At the DFT-r2SCAN level, RbLiNb₂O₆ (R3, #146) (remark: doubtful: it includes the strain energy of another functional's geometry) shows a heat of formation of -2.8 eV/atom.

At the rev-vdW-DF2 level, Ga₂B₂N₃P (Pmm2, #25) shows a cell volume per atom of 14 Å3/atom.

According to rigid-ion Morse (force field), GeSi3O8 (Pmmm) (-0.5% uniaxial strain along [001]) has a strain energy of 0.298 meV per atom and a uniaxial normal stress (compression negative) of -2.236 GPa.

According to SCAN, Ti₃NbSi₈ (Amm2, #38) has a N(E) within ~0.4 eV of E_F of 0.312 states/eV per atom.

According to DFT-r2SCAN, Ni2In3 (P-3m1) has a cell volume per atom of 18 Å3/atom. In experiments on it, the volume is 17.65 Å³/atom (diffraction).

According to DFT-PBE, V₃Re₂C (P4₁32, #213) has a highest spin magnetic moment among all atomic sites of 0.000 μB.

According to PBE+D3(BJ), trigonal Te (P3221) has a bulk modulus of 36 GPa. When it is measured, the bulk modulus is 23 GPa (298 K, isothermal).

At the DFT-PBEsol level, Fe2CoCu (P4/mmm) shows a N(E) within ~0.4 eV of E_F of 0.863 states/eV per atom, an electron spin polarization in an energy window around E_F of -23.54 %, a highest spin magnetic moment among all atomic sites of 2.483 μB and an energy per atom referenced to the Pmmm atomic arrangement of -8.732 meV per atom.

At the PBE0@PBE level, GaAl₂N₃ (C222, #21) (under biaxial strain of +1% in the (100) plane) shows a calculated E_gap of 5.1 eV. When GaAl2N3 (alloy, P63mc) is measured, the band gap is 4.87 eV (film, optical transmittance and reflectance).

According to PET-OMat-S (machine-learned potential), NbWCr2N2 (P4mm) has an elastic stiffness c44 of 105.0 GPa, a VRH Poisson's ratio of 0.304, a longitudinal acoustic velocity (polycrystalline average) of 6.868 km s⁻¹, a polycrystalline transverse sound velocity of 3.646 km s⁻¹ and a θ_D^el of 544.7 K.

According to revPBE, EuZn2PAs (P3m1) (+3.6% shear strain between [11-20] and [1-100]) (remark: doubtful) has a N(E) within ~0.2 eV of E_F of 0.303 states/eV per atom and an electron spin polarization in an energy window around E_F of 84.94 %.

According to DFT-HSE06, a 2D form of ordered Sn₀.₅Ge₀.₅Se (in-plane uniaxial ε = +3.2%, ⊥ shortest lattice translation, other dimensions kept constant) has a calculated E_gap of 1.4 eV.

At the DFT-r2SCAN level, CuPt-type In₀.₅Ga₀.₅P shows a cell volume per atom of 23 Å3/atom.

According to r²SCAN+D3(BJ), Mo₄SSeTe₆ (Pm, #6) (under uniaxial strain of +0.5% in the [010] direction) has a harmonic average of the effective mass of holes over crystal directions of 1.312 m_0, a strain energy of 0.212 meV per atom and a uniaxial normal stress (compression negative) of 0.663 GPa.

At the GFN1-xTB (tight binding) level, Al4PAs3 (Pmm2) (remark: without LO-TO splitting) shows a highest-frequency Γ mode without LO–TO splitting of 404 1/cm.

At the DFT-PBEsol level, HfTi₂SiO₈ (C2/m, #12) shows a heat of formation of -3.0 eV/atom.

At the DFT-PBEsol level, IrCoAl₂ (P4/mmm, #123) (under uniaxial strain of +1.2% in the [001] direction) shows a N(E) within ~0.2 eV of E_F of 0.349 states/eV per atom, an electron spin polarization in an energy window around E_F of 14.39 %, a highest spin magnetic moment among all atomic sites of 0.173 μB, a strain energy of 1.544 meV per atom and a uniaxial normal stress (compression negative) of 3.272 GPa.

At the PBE+U level, LiMn₃Fe₄O₁₂ (Im3̄, #204) shows a cell volume per atom of 10 Å3/atom.

At the DFT-PBE level, FeMn₂Ni (P4/mmm, #123) (remark: not the ground state) shows a net magnetization of 0.4 μB/atom.

At the r²SCAN+rVV10 level, NiBN₂ (P6̄m2, #187) shows a N(E) within ~0.2 eV of E_F of 0.416 states/eV per atom.

At the DFT-PBE level, Re₂CoSi (F4̄3m, #216) shows a cell volume per atom of 13 Å3/atom.

At the DFT-r2SCAN level, V₅B₂Si T2 phase (under biaxial strain of -2% in the (001) plane) shows a cell volume per atom of 11 Å3/atom. When unstrained V5B2Si (I4/mcm) is measured, the volume is 11.38 Å³/atom (diffraction).

According to DFT-PBEsol, CSi7 (P3m1) (at 3 GPa) has a N(E) within ~0.2 eV of E_F of 0.111 states/eV per atom.

At the PET-MAD-S 1.6 (machine-learned potential) level, Fe₂Co (R32, #155) (under biaxial strain of -0.75% in the (0001) plane) shows a strain energy of 2.088 meV per atom and a mean in-plane stress σ_∥ (positive = tensile) of -4.588 GPa.

At the DFT-r2SCAN level, GeTiO4 (P312) (on the lattice of GeSiO4) shows an average electron effective mass of 2.47 m_0.

At the DFT-PBEsol level, Sr₂RuTiO₆ (I4/m, #87) shows a cell volume per atom of 12 Å3/atom.

According to DFT (LDA), TaSiC₂ (P3m1, #156) (remark: doubtful: it includes the strain energy of another functional's geometry) has a heat of formation of 0.0 eV/atom.

At the r²SCAN+D3(BJ) level, Ga₃PAs₂ (Imm2, #44) shows a bulk modulus of 81 GPa.

At the DFT-PBE level, CuFeC2O6 (R-3) (remark: doubtful: the cell is unstable against strain in DFT) shows an elastic stiffness c11 of 184.4 GPa, an elastic stiffness c12 of 109.8 GPa, an elastic stiffness c13 of 59.93 GPa, an elastic stiffness c33 of 122.5 GPa and an elastic stiffness c44 of -1.46 GPa.

At the rVV10 level, SnGe₄SeTe₄ (R3m, #160) (under biaxial strain of -2.4% in the (0001) plane) shows a harmonic average of the effective mass of holes over crystal directions of 0.219 m_0, a strain energy of 8.228 meV per atom and a mean in-plane stress σ_∥ (positive = tensile) of -1.889 GPa.

At the AM05 level, ThRu3Si2 (P6/mmm) shows a N(E) within ~0.2 eV of E_F of 0.620 states/eV per atom.

At the B3LYP level, In₃PSb₂ (I4̄m2, #119) (under biaxial strain of +1.5% in the (001) plane) shows a calculated lowest direct band-gap energy E_dir of 0.486 eV.